First-principles data

According to GW (G0W0@r²SCAN), FePS (space group P2₁/c) has a computed widest gap in the density of states around E_F of 0.928 eV and a computed highest occupied to lowest unoccupied eigenvalue gap of 0.928 eV. In experiments on it, the band gap is 0.25 eV (arsenopyrite type, ceramic, thermal gap, from resistivity above 500 K, resistivity vs temperature).
At the PBE0 level, Pd at the Cu position in 3R-copper gallium oxide (25% Pd doping) (remark: doubtful) shows a computed widest gap in the density of states around E_F of 1.543 eV. As measured, undoped CuGaO2 (R-3m) has a band gap of 2.55 eV (powder, optical absorption).
According to DD-r²SCANH, a neutral N interstitial in ScIn₆GaN₈ (space group C2/m) (calculated in a cell of 32 atoms) has a computed widest gap in the density of states around E_F of 1.086 eV, a computed highest occupied to lowest unoccupied eigenvalue gap of 1.086 eV, a net spin magnetisation per cell of 1 Bohr magnetons and a max. atomic spin moment m_s of 0.233 Bohr magnetons.
At the HSE06 hybrid DFT level, AgZn2InTe4 (space group I-42m) shows a computed widest gap in the density of states around E_F of 1.482 eV and a computed highest occupied to lowest unoccupied eigenvalue gap of 1.482 eV.
At the r2SCAN meta-GGA level, Bi at the Te position in a sheet of Te₂SeO₇ (on 1 of 8 sublattice sites) shows a computed widest gap in the density of states around E_F of 3.267 eV and a computed highest occupied to lowest unoccupied eigenvalue gap of 0.384 eV.
According to DFT (PBEsol), Cl at the O position (2-fold site) in K₃YV₂O₈ (space group P3̄m1) (12.5% Cl doping) has a computed widest gap in the density of states around E_F of 3.034 eV and a computed highest occupied to lowest unoccupied eigenvalue gap of 0.000 eV.
According to r²SCAN+rVV10, a neutral Sr vacancy (site 2 of 2) in Sr3Al2MoO9 (space group P-3m1) (45-atom cell) has a computed widest gap in the density of states around E_F of 1.775 eV and a computed highest occupied to lowest unoccupied eigenvalue gap of 0.000 eV.
At the HISS level, FrTl₃I₄ (space group Cmmm) shows a computed widest gap in the density of states around E_F of 3.397 eV and a computed highest occupied to lowest unoccupied eigenvalue gap of 3.397 eV.
At the r2SCAN meta-GGA level, Au at the B position in chalcopyrite CuBS₂ (on 1 of 8 sublattice sites) (remark: doubtful: the moment doesn't fit the electron count, so bands are partly filled on this k-mesh) shows a computed widest gap in the density of states around E_F of 1.968 eV and a computed highest occupied to lowest unoccupied eigenvalue gap of 0.000 eV. As measured, CuBS2 (I-42d) has an optical gap of 3.61 eV (at an unstated temperature, by diffuse reflectance, on a powder).
At the HSE06 hybrid DFT level, the neutral Na vacancy in CsNaPtAs₂ (space group C2/c) (calculated in a cell of 30 atoms) shows a computed widest gap in the density of states around E_F of 1.398 eV and a computed highest occupied to lowest unoccupied eigenvalue gap of 0.000 eV.
At the r²SCAN+rVV10 level, Ta substituting for Zr in Ba3Zr2PbO9 (space group P-3m1) (1 in 6) (remark: doubtful: the moment doesn't fit the electron count, so bands are partly filled on this k-mesh) shows a computed widest gap in the density of states around E_F of 2.822 eV and a computed highest occupied to lowest unoccupied eigenvalue gap of 0.000 eV.
According to M11, Te at the S position (5-fold site) in CsLiMgS₂ (space group C2/m) (on 1 of 12 sublattice sites) has a computed widest gap in the density of states around E_F of 7.895 eV and a computed highest occupied to lowest unoccupied eigenvalue gap of 7.895 eV.
At the mTASK level, F at the O position (next to 3 Na, 2 Ni and 1 Pb) in Na₂NiPbO₄ (space group P2/m) (6.25% F doping) shows a computed widest gap in the density of states around E_F of 0.628 eV and a computed highest occupied to lowest unoccupied eigenvalue gap of 0.456 eV.
At the HSE06 hybrid DFT level, Be2SeTe (space group I-42d) shows a computed widest gap in the density of states around E_F of 2.929 eV and a computed highest occupied to lowest unoccupied eigenvalue gap of 2.929 eV.
According to r2SCAN meta-GGA, O at the S position (site 3 of 3) in wurtzstannite CZTS (on 1 of 16 sublattice sites) has a computed widest gap in the density of states around E_F of 0.599 eV and a computed highest occupied to lowest unoccupied eigenvalue gap of 0.262 eV.
According to HSE12, Ra₂ZrSnO₆ (space group Fm3̄m) has a computed widest gap in the density of states around E_F of 6.111 eV and a computed highest occupied to lowest unoccupied eigenvalue gap of 6.111 eV.
According to HSE06 hybrid DFT, Ba at the Sr position (8-fold site) in strontium hafnate (space group Cmcm) (on 1 of 8 sublattice sites) has a computed widest gap in the density of states around E_F of 5.562 eV and a computed highest occupied to lowest unoccupied eigenvalue gap of 5.562 eV. Experiment gives undoped SrHfO3 (cubic perovskite, Pm-3m) a band gap of 6.1 eV.
According to HSE06 hybrid DFT, Sn substituting for Ga (site 1 of 6) in InGa6P3As4 (space group Cm) (1 in 18) (remark: doubtful: the k-mesh, or the interpolation on it, may be too coarse) has a computed widest gap in the density of states around E_F of 0.714 eV.
At the SOGGA level, Pb₂Sn₄S₃Se₃ (space group P3m1) (remark: doubtful: the k-points may have missed a band edge, or a crossing of bands) shows a computed widest gap in the density of states around E_F of 0.591 eV and a computed highest occupied to lowest unoccupied eigenvalue gap of 0.591 eV.
According to HSE06 hybrid DFT, Ge₃Si₂C₃ (space group Fmm2) has a computed widest gap in the density of states around E_F of 0.869 eV and a computed highest occupied to lowest unoccupied eigenvalue gap of 0.869 eV.
According to DD-RSH-CAM, the neutral Se vacancy (site 2 of 3) in Zn₄SSe₃ (space group P3m1) (calculated in a cell of 32 atoms) has a computed widest gap in the density of states around E_F of 2.455 eV and a computed highest occupied to lowest unoccupied eigenvalue gap of 2.455 eV.
According to rVV10, InGa₅Se₂S₄ (space group Cm) has a computed widest gap in the density of states around E_F of 0.601 eV and a computed highest occupied to lowest unoccupied eigenvalue gap of 0.601 eV.
According to HISS, Sn substituting for Bi in BiSF (space group Pnma) (1 in 8) has a computed widest gap in the density of states around E_F of 1.048 eV, a computed highest occupied to lowest unoccupied eigenvalue gap of 0.870 eV, a net spin magnetisation per cell of 1 Bohr magnetons and a max. atomic spin moment m_s of 0.215 Bohr magnetons.
At the DFT (PBEsol) level, Ag at the Li position in lithium manganese(III) oxide (space group Fddd) (on 1 of 8 sublattice sites) shows a computed widest gap in the density of states around E_F of 0.396 eV and a computed highest occupied to lowest unoccupied eigenvalue gap of 0.396 eV.